Calculated properties

InGa5Se5S [Cm] by r2SCAN+D3(BJ) (remark: without LO-TO splitting) => highest phonon wavenumber at q = 0 (without LO–TO splitting) 331 cm^-1
monoclinic CdSn₂I₆ [C2/m, No. 12], uniaxial strain ∥ [100]: -0.5% by r2SCAN+rVV10 => cell volume per atom 39.2 Å3/atom
tetragonal NiCoS₂ [P-4m2, No. 115], ε = +1.5% along [100], all other strain components zero by hybrid DFT (HSE06) (remark: doubtful: the cells may be in different spin or electronic states, so their differences needn't come from the stated change) => calculated bandgap 0.39 eV
dehydroxylated pyrophyllite (Al₂Si₄O₁₁) [P-1, No. 2], +0.75% (001) biaxial strain by SevenNet-0+D3(BJ) (machine-learned potential) => cell volume per atom 13.3 Å3/atom [lab value: unstrained Al2Si4O11 (P-1): volume = 13.06 Å³/atom (diffraction)]